Calculated properties

Task: estimate the MACE-MPA-0 (machine-learned potential) result for MgCdZn2S4 (P3m1).
Answer: c44 15.94 GPa, ν (Hill average) 0.342, longitudinal wave velocity of the polycrystalline aggregate 4.853 km/s, shear sound speed (polycrystalline) 2.376 km/s and elastic Debye temperature θD 281.8 K

Q: What does PET-MAD-S 1.6 (machine-learned potential) give for AlB4As5 (No. 160)?
A: The c44 is 77.83 GPa.

Task: estimate the PET-OMat-S (machine-learned potential) result for Ni4ZnPb (P-6m2).
Answer: c44 12.47 GPa, ν (Hill average) 0.406, longitudinal wave velocity of the polycrystalline aggregate 4.083 km/s, shear sound speed (polycrystalline) 1.626 km/s and elastic Debye temperature θD 230.3 K

Q: What does DFT-PBEsol give for ZnGeN2 (No. 156)?
A: The c44 is 66.39 GPa, the ν (Hill average) is 0.286, the longitudinal wave velocity of the polycrystalline aggregate is 6.691 km/s, the shear sound speed (polycrystalline) is 3.660 km/s and the elastic Debye temperature θD is 537.9 K.

Task: estimate the SevenNet-l3i5 (machine-learned potential) result for BaPbSn2O6 (P4/mmm).
Answer: c44 80.20 GPa

Task: estimate the MACE-MPA-0 (machine-learned potential) result for ZnIrAs2 (R3m).
Answer: c44 7.29 GPa, ν (Hill average) 0.436, longitudinal wave velocity of the polycrystalline aggregate 2.923 km/s, shear sound speed (polycrystalline) 0.981 km/s and elastic Debye temperature θD 118.1 K

Task: estimate the Stillinger-Weber (force field) result for ordered HgSe0.25Te0.75 (No. 160).
Answer: c44 13.72 GPa, ν (Hill average) 0.346, longitudinal wave velocity of the polycrystalline aggregate 2.819 km/s, shear sound speed (polycrystalline) 1.368 km/s and elastic Debye temperature θD 143.8 K

Q: What does MACE-MPA-0 (machine-learned potential) give for GeSi11 (No. 156)?
A: The c44 is 43.24 GPa, the ν (Hill average) is 0.245, the estimated Vickers hardness (empirical correlation) is 7.853 GPa, the longitudinal wave velocity of the polycrystalline aggregate is 7.788 km/s, the shear sound speed (polycrystalline) is 4.523 km/s and the elastic Debye temperature θD is 543.6 K.

Task: estimate the MACE-MPA-0 (machine-learned potential) result for NiLiCaP2 (No. 119).
Answer: c44 59.97 GPa

Task: estimate the DFT-PBE result for CrTiC (No. 160).
Answer: c44 -12.17 GPa, polarization-averaged intraband plasma energy 3.382 eV, Drude plasma frequency for light polarized in the basal plane 3.400 eV, Drude ħω_p (c-axis component) 3.347 eV, ρ × λ (directional average) 11.43 10⁻¹⁶ Ω m² and ρλ perpendicular to the c-axis 10.86 10⁻¹⁶ Ω m²

Q: What does PET-OMat-S (machine-learned potential) give for Co3Ti3GeSi2 (No. 174)?
A: The c44 is 112.5 GPa, the ν (Hill average) is 0.281, the longitudinal wave velocity of the polycrystalline aggregate is 6.825 km/s, the shear sound speed (polycrystalline) is 3.767 km/s and the elastic Debye temperature θD is 528.5 K.

Q: What does DFT-PBEsol give for Sn2SbBr (P-6m2) (on the lattice of Sn2SbCl) (remark: doubtful: differences from other cells or methods may come from unequal k-meshes, smearings or other settings)?
A: The c44 is 34.06 GPa.

Task: estimate the DFT-PBEsol result for NiHfSi (No. 216).
Answer: c44 91.93 GPa, ν (Hill average) 0.270, longitudinal wave velocity of the polycrystalline aggregate 5.635 km/s, shear sound speed (polycrystalline) 3.161 km/s and elastic Debye temperature θD 417.7 K

Task: estimate the SevenNet-l3i5 (machine-learned potential) result for beta-Sn3N4.
Answer: c44 31.48 GPa

Q: What does PET-OMat-S (machine-learned potential) give for Ni2EuKAs2 (No. 164)?
A: The c44 is 17.90 GPa.

Experiment gives SiC (phase not stated) a Knoop hardness of 2600 kgf/mm² (500 g load), a longitudinal speed of sound of 13.06 km/s, a transverse speed of sound of 7.27 km/s and a Debye temperature of 1200 K (298 K). Experiment gives SiC (α, wurtzite, P63mc) a Poisson's ratio of 0.16.
Q: What does EDIP (force field) give for 8H-SiC (No. 186) (started as P63mc)?
A: The c44 is 142.2 GPa, the ν (Hill average) is 0.225, the estimated Vickers hardness (empirical correlation) is 22.98 GPa, the longitudinal wave velocity of the polycrystalline aggregate is 11.56 km/s, the shear sound speed (polycrystalline) is 6.887 km/s and the elastic Debye temperature θD is 1041 K.

Q: What does PET-OMat-S (machine-learned potential) give for CoRuSi4 (No. 166)?
A: The c44 is 67.82 GPa.

Q: What does PET-MAD-S 1.6 (machine-learned potential) give for Te2MoO9 (No. 123)?
A: The c44 is 74.19 GPa.

Q: What does PET-OMat-S (machine-learned potential) give for PtCoB2 (I-4m2)?
A: The c44 is 21.82 GPa, the ν (Hill average) is 0.429, the longitudinal wave velocity of the polycrystalline aggregate is 5.253 km/s, the shear sound speed (polycrystalline) is 1.848 km/s and the elastic Debye temperature θD is 296.2 K.

Experimentally, WSi2 (I4/mmm) has a Poisson's ratio of 0.14 and a Debye temperature of 715 K.
Q: What does CHGNet 0.3.0 (machine-learned potential) give for hexagonal WSi2 (No. 181)?
A: The c44 is 12.01 GPa, the ν (Hill average) is 0.419, the longitudinal wave velocity of the polycrystalline aggregate is 4.124 km/s, the shear sound speed (polycrystalline) is 1.540 km/s and the elastic Debye temperature θD is 217.9 K.

Task: estimate the PET-OMAD-S (machine-learned potential) result for AgIn3Au2 (No. 160).
Answer: c44 5.11 GPa

Task: estimate the PET-MAD-S 1.6 (machine-learned potential) result for NaYS2 (R-3m).
Answer: c44 28.56 GPa, ν (Hill average) 0.219, longitudinal wave velocity of the polycrystalline aggregate 5.425 km/s, shear sound speed (polycrystalline) 3.255 km/s and elastic Debye temperature θD 378.6 K

Q: What does PET-OMAD-S (machine-learned potential) give for InSc2Y3As6 (No. 156)?
A: The c44 is 44.14 GPa, the ν (Hill average) is 0.279, the longitudinal wave velocity of the polycrystalline aggregate is 4.822 km/s, the shear sound speed (polycrystalline) is 2.672 km/s and the elastic Debye temperature θD is 314.9 K.

Task: estimate the PET-OMAD-S (machine-learned potential) result for In6PAs5 (No. 156).
Answer: c44 22.73 GPa, ν (Hill average) 0.294, estimated Vickers hardness (empirical correlation) 3.979 GPa, longitudinal wave velocity of the polycrystalline aggregate 4.068 km/s, shear sound speed (polycrystalline) 2.198 km/s and elastic Debye temperature θD 241.2 K

As measured, unstrained CdS (hexagonal, P63mc) has a Poisson's ratio of 0.38 (polycrystal, 293 K).
Task: estimate the rev-vdW-DF2 result for CdS (No. 154) (on the lattice of HgS).
Answer: c44 21.76 GPa and ν (Hill average) 0.309

Task: estimate the SevenNet-0 (machine-learned potential) result for CoPtNi (No. 156) (remark: not the ground state).
Answer: c44 67.85 GPa, frequency of the highest optical mode at Γ in the computed cell 288.7 cm^-1, ν (Hill average) 0.360, longitudinal wave velocity of the polycrystalline aggregate 5.050 km/s, shear sound speed (polycrystalline) 2.362 km/s and elastic Debye temperature θD 339.1 K

Task: estimate the SevenNet-0 (machine-learned potential) result for ordered Cd0.5Hg0.25Zn0.25Se (No. 156).
Answer: c44 11.42 GPa, ν (Hill average) 0.366, longitudinal wave velocity of the polycrystalline aggregate 3.282 km/s, shear sound speed (polycrystalline) 1.507 km/s and elastic Debye temperature θD 165.4 K

In experiments on BP (F-43m), the Poisson's ratio is 0.19.
Task: estimate the DFT (LDA) result for BP (No. 194).
Answer: c44 7.49 GPa and ν (Hill average) 0.232

Task: estimate the PET-OMat-S+D3(BJ) (machine-learned potential) result for Ga2InP3 (No. 186).
Answer: c44 33.66 GPa, ν (Hill average) 0.273, estimated Vickers hardness (empirical correlation) 6.051 GPa, longitudinal wave velocity of the polycrystalline aggregate 5.417 km/s, shear sound speed (polycrystalline) 3.026 km/s and elastic Debye temperature θD 358.2 K

Experimentally, Rh (Fm-3m) has a longitudinal speed of sound of 6 km/s (polycrystal), a transverse speed of sound of 3.47 km/s and a Debye temperature of 512 K (compiled low-temperature limit). Experimentally, Rh (fcc, Fm-3m) has a Poisson's ratio of 0.26.
Task: estimate the PET-OMAD-S (machine-learned potential) result for hexagonal close-packed Rh.
Answer: c44 104.2 GPa, ν (Hill average) 0.306, longitudinal wave velocity of the polycrystalline aggregate 6.140 km/s, shear sound speed (polycrystalline) 3.244 km/s and elastic Debye temperature θD 453.7 K

Task: estimate the PET-MAD-S 1.6 (machine-learned potential) result for Sn4Ge5C (R3m).
Answer: c44 21.61 GPa

Task: estimate the MACE-MPA-0 (machine-learned potential) result for HgZn2SeTe2 (No. 119).
Answer: c44 23.52 GPa, ν (Hill average) 0.327, longitudinal wave velocity of the polycrystalline aggregate 3.247 km/s, shear sound speed (polycrystalline) 1.645 km/s and elastic Debye temperature θD 176.8 K